Simulation summary

GGA-PBEsol predicts that the Ti-Rh-Cu compound TiRh₂Cu [No. 123] has a ρ0λ averaged over transport directions of 9.307 10⁻¹⁶ Ω m², an ab-plane ρ × λ of 7.915 10⁻¹⁶ Ω m², a c-axis resistivity–mean free path product of 14.36 10⁻¹⁶ Ω m², a Poisson's ratio from the Hill-averaged bulk and shear moduli of 0.313, a polycrystalline longitudinal elastic wave velocity vl of 5.982 km/s and a transverse elastic wave velocity in the polycrystal of 3.123 km/s.
In the lab, unstrained WSe2 (P63/mmc) shows a highest zone-centre phonon of 310 cm⁻¹ (resonant Raman scattering). r2SCAN+D3(BJ) gives 2H-WSe2 [P63/mmc] (+2.25% biaxial strain in the (0001) plane, other dimensions held) (remark: without LO-TO splitting) a highest phonon wavenumber at q = 0 (without LO–TO splitting) of 303 cm^-1.
r²SCAN gives Y4Zr3ScP4 [C2/m] a V/N of 20.8 A^3/atom.
GGA-PBEsol gives RbCdSbBr₃Cl₃ [No. 1] (+1.6% uniaxial strain along [100]) (remark: without LO-TO splitting) a highest phonon wavenumber at q = 0 (without LO–TO splitting) of 224 cm^-1.
r²SCAN predicts that the Mo-W-Ru compound Mo₃W₂Ru [No. 123] (on the lattice of Ta3W2Ru) has a c-axis resistivity–mean free path product of 11.92 10⁻¹⁶ Ω m².
r2SCAN+D3(BJ)+SOC gives copper yttrium chloride (CuYCl₄) [No. 82] a ΔHf of -1.82 eV atom⁻¹.
PBEsol on HSE06 bands + SOC predicts that tellurium trioxide (TeO₃) [No. 167] (-0.8% uniaxial strain along [0001]) has a direction-averaged μe at 300 K of 98.06 cm²/Vs, an electron mobility along the stress direction at 300 K of 116.3 cm²/Vs and a mean transverse electron mobility (⊥ to the loading axis, 300 K) of 88.93 cm²/Vs.
HSE predicts that the Mg-Ag-Zn-Ga compound MgAg₄Zn₂Ga [No. 123] (on the lattice of MgPd4Zn2Ga) has a computed band-gap energy of 0.00 eV.